Simulation summary

Within r2SCAN+rVV10, an As-on-S substitution (AsS) (site 3 of 7) in Sn4S7Se [P3m1] (site fraction 1/21) is found to have a net spin magnetization integrated over the cell of 1 μ_B and a largest local magnetic moment (spin contribution) of 0.289 μ_B.
The (11-20) facet of Mg3STe2 [P-3m1] (4.0 Å thick film) was studied in PBEsol, where its electron affinity (EA) equals 3.4 eV.
Mg2TiSnO6 [R3] was studied in MACE-MPA-0 (machine-learned potential), where its bulk modulus K equals 153 GPa.
Se substituting for P in In3P2As [P-3m1] (1 in 8) was studied in AM05, where its mean density of states in a window of roughly ±0.4 eV centred on EF equals 0.406 states/eV per atom.
Within r2SCAN+D3(BJ), delta′-niobium nitride is found to have a cell volume per atom of 11 Å³ per atom. When it is measured, the volume is 10.55 Å³/atom (diffraction).
A Se-on-P substitution (SeP) in alpha-MgLiP (site fraction 1/16) was studied in PBEsol (remark: doubtful), where its net spin magnetization integrated over the cell equals 0.103 μ_B and its largest local magnetic moment (spin contribution) equals 0.001 μ_B.
The (11-20) facet of MgGeN2 (magnesium germanium nitride) [P3m1] (8.1 Å thick film) was studied in r2SCAN+D3(BJ), where its surface energy per unit area equals 1.5 J/m^2.
Within r2SCAN, a Co-on-Fe substitution (CoFe) in FeKSe2 [C2/c] (site fraction 1/8) is found to have a unit cell dimension a of 7.355 Å, a unit-cell edge length b of 11.75 Å, a c of 5.645 Å, a ⟨d⟩ from the doped site to its 4 NNs of 2.340 Å and a volumetric strain based on volume per atom of -0.550 %.
Within PBE, the (11-20) facet of CuLaNCl [R3m] (8.0 Å thick film) is found to have a mean NN distance of 2.013 Å and a slab thickness between the outermost nuclei of 6.452 Å.
The (11-20) facet of AgLiCl2 [R-3m] (7.4 Å thick film) was studied in PBEsol, where its electron affinity (EA) equals 3.3 eV.
Within PBE+D3(BJ), a nanosheet of TiZrHfSe6 [P312] (2-layer) is found to have a work function φ of 5.3 eV.
The (010) facet of CuNa2F4 [P2_1/c] (13.8 Å thick film) was studied in PBEsol, where its electron affinity (EA) equals 4.3 eV.
The (110) facet of InTe (indium monotelluride) [Fm-3m] (4.4 Å thick film) was studied in PBEsol, where its work function φ equals 4.6 eV.
Within r2SCAN+D4, a sheet of Sb2SSeTe [R3m] (1 layer) (remark: doubtful: it includes the strain energy of another functional's geometry) is found to have an E_f of -0.2 eV/atom.
A Hf-on-Ta substitution (HfTa) in RuWTa2 [P4/mmm] (site fraction 1/16) was studied in PBEsol, where its ΔE_sub equals -0.2 eV.
Ru2Sb2TeS [P2_1] was studied in PBE, where its smallest interatomic separation equals 2.392 Å.